With GW (G₀W₀@PBE), we obtain for rutile magnesium fluoride in P42/mnm, tetragonal (+1% biaxial strain in the (001) plane, other dimensions held) a calculated energy band gap of 11.24 eV. When unstrained MgF2 (P42/mnm) is measured, the band gap is 12.2 eV.
Calculations on orthorhombic palladium disulfide (PdS2) in Pbca, orthorhombic (-0.8% biaxial strain in the (010) plane) with PBE+D3(BJ) yield a ΔE vs. the undeformed cell of 1.239 meV per atom and a mean in-plane stress (negative in compression) of -1.221 GPa.
With DFT (PBE), we obtain for orthorhombic SrCaHfMnO6 in Pmmm, orthorhombic (remark: doubtful: it includes the strain energy of another functional's geometry) an E_f of -2.93 eV per atom.
With DFT (LDA), we obtain for CaLa2HfO6 in P21/c (on the lattice of SrLa2HfO6) an average nearest-neighbor distance of 2.169 Å and a mean Ca-site bond distance (CN = 6) of 2.352 Å.
With DFT (LDA), we obtain for AgCuSn2 in P3m1 a density of electronic states g(E) within roughly 0.2 eV on either side of the Fermi level of 0.437 states/eV per atom.
With GFN1-xTB (tight binding), we obtain for trigonal GaAlP2 in P3m1, trigonal (at 0.5 GPa) a mean atomic volume of 21.8 Å3/atom.
With DFT (PBE), we obtain for tetragonal Hf2Rh3Zn3 in P4mm, tetragonal (+0.5% biaxial strain in the (001) plane) a mean atomic volume of 16.0 Å3/atom.
Calculations on cubic Ba3Ni4Pb4 in I-43m, cubic with DFT (PBE) yield a net magnetization of 0.16 μB/atom.
Calculations on monoclinic WO3 in P21/c (+2% biaxial strain in the (001) plane) with DFT (PBEsol) yield a ΔE vs. the undeformed cell of 2.746 meV per atom and a mean in-plane stress (negative in compression) of 1.048 GPa.
Calculations on tetragonal cerium nickel borocarbide (CeNi2B2C) in I4/mmm, tetragonal with PET-OMat-S (machine-learned potential) yield a mean atomic volume of 11.2 Å3/atom.
Calculations on trigonal ZrSi2C3 in P3m1, trigonal (on the lattice of TiSi2C3) with DFT (LDA) yield a hole effective mass (harmonic mean over directions) of 2.001 m_0.
With DFT (PBE), we obtain for trigonal LaLuAl2O6 in P-3m1, trigonal (+2.25% biaxial strain in the (11-20) plane) a hole effective mass (harmonic mean over directions) of 1.893 m_0, a ΔE vs. the undeformed cell of 8.029 meV per atom and a mean in-plane stress (negative in compression) of 4.634 GPa.
Calculations on BaZrS3 in P63/mmc with PET-MAD-S 1.6 (machine-learned potential) yield a lowest zone-center optical phonon frequency (negative if imaginary) of -50.09 cm-1.
With DFT (LDA), we obtain for trigonal Au3In4Sn2 in P3m1, trigonal (remark: doubtful: it includes the strain energy of another functional's geometry) an E_f of -0.22 eV per atom.
With PET-OMAD-S+D3(BJ) (machine-learned potential), we obtain for tetragonal mercurous bromide (HgBr) in I4/mmm, tetragonal a lowest zone-center optical phonon frequency (negative if imaginary) of 32.43 cm-1.
With DFT (PBEsol), we obtain for orthorhombic Sb2WO6 in Aea2, orthorhombic (+4.5% biaxial strain in the (010) plane, other dimensions held) (remark: doubtful) a conduction-band effective mass of 1.09 m_0.
With PET-MAD-S 1.6 (machine-learned potential), we obtain for tetragonal ZrSi3 in I4/mmm, tetragonal a mean atomic volume of 15.4 Å3/atom.
With DFT (r2SCAN), we obtain for hexagonal Hf3Co3GeSi2 in P-6, hexagonal a density of electronic states g(E) within roughly 0.2 eV on either side of the Fermi level of 0.488 states/eV per atom, a spin polarization around the Fermi energy of 13.42 % and a maximum local spin moment of 0.443 Bohr magnetons.
Calculations on hexagonal Li3P in P63/mmc with GW (G₀W₀@PBE) yield a calculated direct band gap of 2.972 eV.
Calculations on a sheet of NbSSe (+4.5% uniaxial strain in its plane, at right angles to a shortest lattice vector) with DFT (PBE) (remark: doubtful) yield a work function Φ of 5.77 eV.
With DFT (PBEsol), we obtain for trigonal InGaAlN3 in P3m1, trigonal (+1.5% biaxial strain in the (0001) plane) a hole effective mass (harmonic mean over directions) of 0.487 m_0, a ΔE vs. the undeformed cell of 5.589 meV per atom and a mean in-plane stress (negative in compression) of 4.801 GPa.
Calculations on trigonal W3MoS6Se2 in P3m1, trigonal (+1.5% uniaxial strain along [11-20]) with MACE-MPA-0+D3(BJ) (machine-learned potential) yield a mean atomic volume of 18.7 Å3/atom.
Calculations on monoclinic Ga3AlAs3Sb in Cm, monoclinic with GFN1-xTB (tight binding) yield a lowest zone-center optical phonon frequency (negative if imaginary) of 29.02 cm-1.
With MACE-MPA-0 (machine-learned potential), we obtain for rhombohedral Co8GeSi7 in R3, rhombohedral an elastic tensor component C44 of 122.6 GPa.
With PET-MAD-S 1.6 (machine-learned potential), we obtain for ZnAl2O4 in I4/mmm a mean atomic volume of 10.4 Å3/atom. When ZnAl2O4 (Fd-3m) is measured, the volume is 9.44 Å³/atom (diffraction).
Calculations on tetragonal ZrHfCN in P4/mmm, tetragonal with DFT (PBEsol) yield a crystal density of 10.22 g/cm^3, an average nearest-neighbor distance of 2.290 Å, a cell parameter a of 3.238 Å, a lattice parameter c of 4.584 Å and a mean Zr-site bond distance (CN = 6) of 2.290 Å.
With PET-OMat-S (machine-learned potential), we obtain for rhombohedral Zr2FeNi3 in R-3m, rhombohedral an E_f of -0.36 eV per atom.
Calculations on orthorhombic W3GeSi5 in Fmm2, orthorhombic (-1% uniaxial strain along [001]) with LAK (remark: doubtful) yield a density of electronic states g(E) within roughly 0.2 eV on either side of the Fermi level of 0.065 states/eV per atom.
Calculations on rhombohedral In2Ga2Se3Te in R3m, rhombohedral with r²SCAN+D3(BJ) yield a hole effective mass (harmonic mean over directions) of 0.379 m_0.
With r²SCAN+rVV10, we obtain for hexagonal MoHfTe4 in P-6m2, hexagonal (remark: doubtful: it includes the strain energy of another functional's geometry) an E_f of -0.51 eV per atom.
With SevenNet-l3i5 (machine-learned potential), we obtain for cubic NaLuPd6O8 in Pm-3, cubic an E_f of -1.09 eV per atom.
Calculations on dolomite-type MgCdC2O6 in R-3 with WC (remark: doubtful) yield a hole effective mass (harmonic mean over directions) of 2.721 m_0.